At the EAM (force field) level, NiAgPb4 [P4/mmm] (remark: without LO-TO splitting) shows a top zone-centre optical mode of 129 cm⁻¹.
According to PET-OMat-S (machine-learned potential), monoclinic copper germanium sulfide [Cc, monoclinic] ((010) biaxial strain, ε = +1%) (remark: without LO-TO splitting) has a top zone-centre optical mode of 368 cm⁻¹.
According to DFT-PBEsol, YSc2InN4 [I-4m2, tetragonal] (remark: without LO-TO splitting) has a top zone-centre optical mode of 510 cm⁻¹.
According to DFT-PBEsol, CdHg3ZnS5 [Imm2, orthorhombic] (under an applied pressure of 2 GPa) (remark: without LO-TO splitting) has a top zone-centre optical mode of 299 cm⁻¹.
According to DFT-HSE06, VB3 [R-3m, rhombohedral] (cell parameters taken from WB3) (remark: without LO-TO splitting) has a top zone-centre optical mode of 923 cm⁻¹.
At the DFT-PBEsol level, Sr2CuZn [R3m, rhombohedral] (ε_[11-20] = +1.2%, uniaxial) (remark: without LO-TO splitting) shows a top zone-centre optical mode of 178 cm⁻¹.
At the DFT-r2SCAN level, BaGa2As2 [R-3m, rhombohedral] (remark: without LO-TO splitting) shows a top zone-centre optical mode of 274 cm⁻¹.
At the PET-MAD-S 1.6 (machine-learned potential) level, CdLa3O [Pm-3m, cubic] (remark: without LO-TO splitting) shows a top zone-centre optical mode of 319 cm⁻¹.
According to DFT-HSE06, Ga2S2Se [Cc, monoclinic] ((001) biaxial strain, ε = -2%) (remark: without LO-TO splitting) has a top zone-centre optical mode of 406 cm⁻¹.
At the DFT-r2SCAN level, beryllium oxide [P4_2/mnm, tetragonal] (remark: without LO-TO splitting) shows a top zone-centre optical mode of 989 cm⁻¹. As measured, BeO (bromellite, P63mc) has a highest zone-centre phonon of 1097 cm⁻¹ (Raman).
According to DFT-PBEsol, Sc3Ru2Tl [P4/mmm, tetragonal] (remark: without LO-TO splitting) has a top zone-centre optical mode of 310 cm⁻¹.
According to DFT-r2SCAN, Al6P3AsSb2 [P3m1] (remark: without LO-TO splitting) has a top zone-centre optical mode of 452 cm⁻¹.
At the DFT-r2SCAN level, RhPd3Zn4 [P4/mmm, tetragonal] (remark: without LO-TO splitting) shows a top zone-centre optical mode of 235 cm⁻¹.
According to DFT-PBEsol, KTaO3 [Pm-3m] (started as Pm-3m) (remark: without LO-TO splitting) has a top zone-centre optical mode of 528 cm⁻¹. In experiments on KTaO3 (Pm-3m), the highest zone-centre phonon is 543 cm⁻¹ (powder, 300 K, infrared reflectivity).
At the CHGNet 0.3.0 (machine-learned potential) level, SrAlO3 [Pm-3m, cubic] (+4.5% shear, axes [110] and [001]) (remark: without LO-TO splitting) shows a top zone-centre optical mode of 558 cm⁻¹.
According to DFT-HSE06, K4ZnSb2 [R-3m, rhombohedral] (remark: without LO-TO splitting) has a top zone-centre optical mode of 278 cm⁻¹.